Computed values

When ThOs2P2 (I4/mmm) is calculated with DFT (r2SCAN), the volume is 17.4 Å³/atom.
We ran DFT (r2SCAN) on Hf3Mo2Ga3H (P63/mcm) and found that its volume is 15.5 Å³/atom.
We ran DFT (r2SCAN) on AlHS2 (Pmn2_1, #31) and found that its volume is 17.4 Å³/atom.
When CGaSc2 MAX phase is calculated with DFT (r2SCAN), the volume is 17.2 Å³/atom.
When Br3Li2Rb (Immm, #71) is calculated with r²SCAN+rVV10, the volume is 26.9 Å³/atom.
When Au5KP2 (R3m, #160) is calculated with DFT (r2SCAN), the volume is 28.8 Å³/atom.
When PaSb2 (P4/nmm, #129) is calculated with r²SCAN+rVV10, the volume is 27.0 Å³/atom.
We ran DFT (r2SCAN) on CaTiO3 (P4/mbm) and found that its volume is 11.2 Å³/atom. Experimentally, CaTiO3 (Pnma) has a volume of 11.18 Å³/atom (diffraction).
We ran DFT (r2SCAN) on LaNaSe4Sn2 (Fmm2, #42) and found that its volume is 27.9 Å³/atom.
When AlBO4Sn (Pnma, #62) is calculated with DFT (r2SCAN), the volume is 11.4 Å³/atom.
We ran DFT (r2SCAN) on BaO5PbSc2 (P4mm, #99) and found that its volume is 15.1 Å³/atom.
When B2ScTc (Pnma, #62) is calculated with DFT (r2SCAN), the volume is 11.4 Å³/atom.
When LiP2SbSe6 (P-31c, #163) is calculated with r²SCAN+rVV10, the volume is 25.0 Å³/atom.
When Cl2MgO4 (Ccce, #68) is calculated with r²SCAN+rVV10, the volume is 12.6 Å³/atom.
We ran DFT (r2SCAN) on LiMg2HgIn2 (Pmma) and found that its volume is 21.0 Å³/atom.
We ran r²SCAN+rVV10 on Hf3TiC2Cl4 (P3m1) and found that its volume is 17.2 Å³/atom.
We ran r²SCAN+D4 on BiIO4 (P2_1/c, #14) and found that its volume is 14.9 Å³/atom. Experiment gives BiIO4 (Pca21) a volume of 14.96 Å³/atom (296 K, diffraction).
When Cr2Na2O7 (C2/m, #12) is calculated with DFT (r2SCAN), the volume is 14.6 Å³/atom. In experiments on Cr2Na2O7 (P-1), the volume is 14.51 Å³/atom (diffraction).
We ran r²SCAN+rVV10 on AsPdSc (P6_3mc, #186) and found that its volume is 17.5 Å³/atom.
When BaP2PbS6 (Pc, #7) is calculated with DFT (r2SCAN), the volume is 25.4 Å³/atom.
We ran r²SCAN+rVV10 on Mo3O9·H2O (Cm, #8) and found that its volume is 11.8 Å³/atom.
When Y2Au2Sn (P42/mnm) is calculated with DFT (r2SCAN), the volume is 23.4 Å³/atom.
We ran r²SCAN+rVV10 on orthorhombic BaCl2 and found that its volume is 28.9 Å³/atom. Experimentally, BaCl2 (Pnma) has a volume of 29.24 Å³/atom (diffraction).
When CuAl2 (P-62m) is calculated with DFT (r2SCAN), the volume is 14.2 Å³/atom. Experimentally, CuAl2 (I4/mcm) has a volume of 14.96 Å³/atom (diffraction).
When PbBiO2Br (P3m1) is calculated with DFT (r2SCAN), the volume is 21.5 Å³/atom.
When SeSn (Pmn2_1, #31) is calculated with DFT (r2SCAN), the volume is 29.6 Å³/atom. In the lab, SeSn (Fm-3m) shows a volume of 27.27 Å³/atom (diffraction).
We ran r²SCAN+rVV10 on As2Cs3Na3 (R-3m, #166) and found that its volume is 39.6 Å³/atom.
We ran r²SCAN+rVV10 on Cl3CsSn (Cmcm, #63) and found that its volume is 31.8 Å³/atom. In experiments on Cl3CsSn (Pm-3m), the volume is 33.35 Å³/atom (diffraction).
We ran DFT (r2SCAN) on Ge2Nb (Fddd, #70) and found that its volume is 16.3 Å³/atom.
When wurtzite MnO (P6_3mc, #186) is calculated with r²SCAN+U, the volume is 13.3 Å³/atom. Experimentally, it has a volume of 13.26 Å³/atom (diffraction).
When Ga12Lu4Pd (Im-3m, #229) is calculated with DFT (r2SCAN), the volume is 17.8 Å³/atom.
We ran r²SCAN+rVV10 on O3PbTi (Amm2, #38) and found that its volume is 12.4 Å³/atom. In the lab, O3PbTi (P4mm) shows a volume of 12.63 Å³/atom (diffraction).